{"compound": "WC-type niobium nitride", "space_group": "P-6m2", "system": "biaxial ε_∥ = -3%, (10-10) plane", "method": "PBEsol", "phonon-limited resistivity at 300 K [μΩ cm]": 16.8, "experiment": "unstrained NbN (phase not stated): resistivity 60 μΩ cm (300 K, nitrided powder)"}
{"compound": "TiGeO4", "space_group": "Cmmm", "system": "under 15 GPa pressure", "method": "HSE06", "computed band gap [eV]": 3.01}
{"compound": "VSiGe", "space_group": "P3212", "method": "LDA", "density of states within about 0.4 eV of the Fermi level [states/eV per atom]": 0.497}
{"compound": "silver gallium telluride", "space_group": "R-3m", "method": "r2SCAN+D4", "volume [Å³ per atom]": 24.4, "experiment": "AgGaTe2 (I-42d): volume 29.51 Å³/atom (diffraction)"}
{"compound": "In2AlP2Sb", "space_group": "P3m1", "system": "on the lattice of In2GaP2Sb", "method": "r2SCAN", "lowest optical phonon at the zone centre (negative if imaginary) [cm⁻¹]": 40.79}
{"compound": "ZrSc2Zn", "space_group": "P4/mmm", "method": "PBEsol", "remark": "without LO-TO splitting", "highest zone-center phonon [cm⁻¹]": 206}
{"compound": "Sr2PbGe3Sb3As", "space_group": "Cm", "method": "PBEsol", "bulk modulus [GPa]": 41}
{"compound": "magnesium pyrovanadate", "space_group": "C2/m", "method": "G0W0+BSE", "refractive index at 589 nm with excitons": 2.145}
{"compound": "SrHN", "space_group": "I4mm", "method": "PET-OMAD-S+D3(BJ) (machine-learned potential)", "remark": "without LO-TO splitting", "highest zone-center phonon [cm⁻¹]": 3248}
{"compound": "Zn4BeSeTe4", "space_group": "Imm2", "method": "vdW-DF3-opt2", "computed band gap [eV]": 1.25}
{"compound": "In2Al5As4Sb3", "space_group": "R3m", "method": "HSE06", "computed band gap [eV]": 0.38}
{"compound": "LiCsSe", "space_group": "P4/nmm", "method": "PET-OMat-S (machine-learned potential)", "elastic constant C44 [GPa]": 9.76, "Poisson's ratio (Hill average)": 0.232, "longitudinal speed of sound in a polycrystal [km/s]": 2.786, "transverse speed of sound in a polycrystal [km/s]": 1.645, "elastic Debye temperature [K]": 174.6}
{"compound": "Sn2Au2Ni", "space_group": "P-6m2", "method": "PET-OMat-S (machine-learned potential)", "remark": "without LO-TO splitting", "highest zone-center phonon [cm⁻¹]": 180}
{"compound": "In2TaTi3", "space_group": "P4/mmm", "system": "under 5 GPa pressure", "method": "SCAN+rVV10", "density of states within about 0.2 eV of the Fermi level [states/eV per atom]": 0.603}
{"compound": "AlInNa2Se3S", "space_group": "P1", "method": "PBEsol", "longitudinal speed of sound in a polycrystal [km/s]": 3.299, "transverse speed of sound in a polycrystal [km/s]": 1.552, "elastic Debye temperature [K]": 173.8}
{"compound": "YRhPtAu", "space_group": "Pmmm", "method": "PET-OMAD-S (machine-learned potential)", "lowest optical phonon at the zone centre (negative if imaginary) [cm⁻¹]": 109.1}
{"compound": "Nb2LuLaS8", "space_group": "I-4", "method": "TM", "remark": "doubtful: the cell and its end members may not have kept one structure", "energy of mixing from LaNbS4 and LuNbS4 in the I41/a structure [meV/atom]": 8.959}
{"compound": "Cu2Hf", "space_group": "P6/mmm", "system": "biaxial ε_∥ = +0.75%, (0001) plane", "method": "SG4", "remark": "without LO-TO splitting", "highest zone-center phonon [cm⁻¹]": 239}
{"compound": "Ga2Se2Te", "space_group": "I41md", "system": "+1% [001] uniaxial strain, lateral dimensions fixed", "method": "r2SCAN", "lowest optical phonon at the zone centre (negative if imaginary) [cm⁻¹]": 44.34, "mean electronic relative permittivity": 6.190, "long-wavelength refractive index (mean over directions)": 2.488, "birefringence (extraordinary less ordinary index)": -0.090}
{"compound": "Al6PAs3Sb2", "space_group": "P-4m2", "method": "PET-OMat-S (machine-learned potential)", "formation energy [eV per atom]": -0.36}
{"compound": "TaHfCa2Sb4", "space_group": "P2/m", "method": "HSEsol", "density of states within about 0.2 eV of the Fermi level [states/eV per atom]": 0.367, "shear modulus (Hill average) [GPa]": 37.93, "Young's modulus (Hill average) [GPa]": 95.90, "Poisson's ratio (Hill average)": 0.264, "longitudinal speed of sound in a polycrystal [km/s]": 4.004, "transverse speed of sound in a polycrystal [km/s]": 2.267}
{"compound": "Sr2ZnO2ClBr", "space_group": "I4mm", "method": "vdW-DF-C09", "computed smallest direct gap [eV]": 3.596}
{"compound": "hexagonal close-packed nickel", "system": "sheared by +3% between the [1-100] and [11-20] axes", "method": "r2SCAN+rVV10", "density of states within about 0.2 eV of the Fermi level [states/eV per atom]": 1.474, "mean Fermi velocity [10⁵ m/s]": 2.622, "spin polarisation near the Fermi level [%]": -80.29, "largest spin moment on one atom [μB]": 0.696, "experiment": "unstrained Ni (fcc, Fm-3m): ordered moment 0.6 μB (for Ni, 0 K, neutron diffraction)"}
{"compound": "Zn3MgS2Te2", "space_group": "R3m", "method": "PET-OMAD-S (machine-learned potential)", "lowest optical phonon at the zone centre (negative if imaginary) [cm⁻¹]": 35.30}
{"compound": "ZnSc3N", "space_group": "P63/m", "method": "LDA", "density of states within about 0.2 eV of the Fermi level [states/eV per atom]": 0.557}
{"compound": "Ga2Mg3O6", "space_group": "R3m", "system": "ε_biax = -2.4% in the (0001) plane, all other strains zero", "method": "PBEsol", "energy relative to the unstrained cell [meV/atom]": 15.72, "mean in-plane stress, positive in tension [GPa]": -9.999}
{"compound": "Ga2Y2ScN5", "space_group": "R3m", "system": "using the ScIn2Ga2N5 cell parameters", "method": "HSE06", "mean distance to the nearest neighbour [Å]": 2.014, "mean distance from the Y site to its 4 nearest neighbours [Å]": 2.163}
{"compound": "Cs2ScBiTe4", "space_group": "P2/m", "method": "DD-r2SCANH", "computed band gap [eV]": 2.33}
{"compound": "Sc4C2SbP", "space_group": "P-6m2", "method": "PBEsol", "volume [Å³ per atom]": 16.4}
{"compound": "Y3GeTe2", "space_group": "P-3m1", "method": "PBEsol", "formation energy [eV per atom]": -1.31}
{"compound": "CoNi2InSb", "space_group": "P3m1", "method": "PET-OMat-S (machine-learned potential)", "volume [Å³ per atom]": 15.7}
{"compound": "RhTi3", "space_group": "Pm-3n", "method": "vdW-DF-C09", "formation energy [eV per atom]": -0.44}